1. Ni5Si (Pmmn), (010) surface, 10.9 Å film: WC work function 4.3 eV
2. PtSn4 (P4/nbm), (100) surface, 9.7 Å film: BEEF-vdW work function 4.4 eV [experimental value: PtSn4 (orthorhombic PtSn4, Ccce): work function 4.7 eV (film, (010) face, photoemission secondary electron cut-off)]
3. (110) Al₂Zn₃Mg₂ surface (C2/m), 11.1-Å-thick slab: HSE12 work function 3.6 eV
4. VHf₄C₅, (001) thin film, film thickness ~11 Å, {100}-oriented with respect to the parent cubic axes, B in place of the outermost C: hybrid DFT (HSE06) work function 5.0 eV
5. (001) Ir₂Zr surface (I4₁/amd), 6.2-Å-thick slab: hybrid DFT (HSE06) work function 4.7 eV
6. (101) Bi₂Ti surface (I4/mcm), 8.9-Å-thick slab: DFT (PBEsol) work function 4.0 eV
7. (010) ZnMg₃Ca surface (P2₁/m), 6.4-Å-thick slab: DFT (PBEsol) work function 3.3 eV
8. (100) Zr₆C₂N surface (P4₂/mnm), 10.8-Å-thick slab: hybrid DFT (HSE06) work function 2.8 eV